DFT results

Calculations on the V_O× defect in monoclinic Sn2O3 (P21/c) with HSE06 hybrid DFT yield a net magnetic moment of the vacancy supercell relative to the pristine supercell of 0.00 μB.

Calculations on cubic Fe3Al(110) surface (Fm-3m) with r2SCAN meta-GGA yield a work function Φ of 4.75 eV.

Calculations on FeCo3Al2 (P4/mmm) with r2SCAN meta-GGA yield a minimum swap energy ΔE_swap over pairs of unlike atoms of 0.32 eV.

With GW (G0W0@r2SCAN), we obtain for cubic Bi12SnO20 (I23) (start: r²SCAN) a theoretical band gap of 3.90 eV. As measured, it has a band gap of 2.86 eV (powder, 295 K, diffuse reflectance).